Computed values

Co2Ru2GeSi3 [Pm] was studied in SevenNet-l3i5 (machine-learned potential), where its volume equals 13.1 Å³ per atom.
Within PET-OMat-S (machine-learned potential), γ′-Pt$_3$Al (biaxially strained by -0.8% in the (001) plane) is found to have a volume of 14.9 Å³ per atom.
Within PBE+D3(BJ), B2Te5 [I4/m] is found to have a volume of 26.0 Å³ per atom.
Within PBE+D3(BJ), wurtzite GaAs [P63mc] is found to have a volume of 23.0 Å³ per atom. Experimentally, GaAs (F-43m) has a volume of 22.59 Å³/atom (diffraction).
trigonal tellurium [No. 152] (-3% [1-100] uniaxial strain) was studied in PBEsol+D4, where its volume equals 30.5 Å³ per atom. Experiment gives unstrained Te (P3121) a volume of 34.00 Å³/atom (diffraction).
Within PBEsol+D3, InGa$_2$As$_3$ [No. 186] is found to have a volume of 24.6 Å³ per atom.
Within PBE+D3(BJ), Al$_2$AsSb [No. 160] (biaxially strained by -1.5% in the (0001) plane) is found to have a volume of 25.2 Å³ per atom.
CdMg$_2$ZnS$_3$Se [No. 8] (biaxially strained by -2.4% in the (001) plane) was studied in LDA, where its volume equals 22.3 Å³ per atom.
Ga$_2$Al$_2$As$_3$Bi [No. 6] (biaxially strained by +3% in the (001) plane) was studied in GFN1-xTB (tight binding), where its volume equals 27.4 Å³ per atom.
TiNbH$_4$ [No. 166] was studied in PET-OMat-S (machine-learned potential), where its volume equals 7.6 Å³ per atom.
TiNbN$_2$ [No. 12] (-0.8% [100] uniaxial strain) was studied in LDA, where its volume equals 9.7 Å³ per atom.
Within GGA-PBEsol, beta-germanium nitride [No. 176] (+1% [1-100] uniaxial strain) is found to have a volume of 12.4 Å³ per atom.
Within r²SCAN, Nb$_6$As$_5$P [No. 5] (biaxially strained by +3% in the (001) plane) is found to have a volume of 18.3 Å³ per atom.
Within PET-MAD-S 1.6 (machine-learned potential), CsGeBrI$_2$ [No. 123] is found to have a volume of 39.2 Å³ per atom.
PbCdS2 [P3m1] (at 3 GPa) was studied in GGA-PBE, where its volume equals 28.7 Å³ per atom.
CrFePtNi [No. 25] (biaxially strained by +0.75% in the (100) plane) was studied in r²SCAN, where its volume equals 13.0 Å³ per atom.
Within GGA-PBEsol, W$_3$Ru [No. 223] is found to have a volume of 15.2 Å³ per atom.
hcp rhenium [No. 194] was studied in r²SCAN, where its volume equals 14.7 Å³ per atom. Experiment gives it a volume of 14.71 Å³/atom (diffraction).
WZ aluminum arsenide was studied in GFN1-xTB (tight binding), where its volume equals 21.7 Å³ per atom. Experimentally, AlAs (F-43m) has a volume of 22.67 Å³/atom (diffraction).
Co3Ni3PdZn [P4mm] was studied in CHGNet 0.3.0 (machine-learned potential), where its volume equals 11.9 Å³ per atom.
cobalt (Co) [No. 225] was studied in GGA-PBEsol, where its volume equals 10.5 Å³ per atom. Measurements on it find a volume of 11.13 Å³/atom (291 K, diffraction).
MgAl$_5$ [No. 10] was studied in GGA-PBE, where its volume equals 17.4 Å³ per atom.
GeBi$_2$S$_2$Te$_2$ [No. 119] was studied in PET-MAD-S 1.6 (machine-learned potential), where its volume equals 30.0 Å³ per atom.
In$_6$GaP$_5$As$_2$ [No. 107] (biaxially strained by +1.6% in the (001) plane) was studied in GGA-PBEsol, where its volume equals 20.9 Å³ per atom.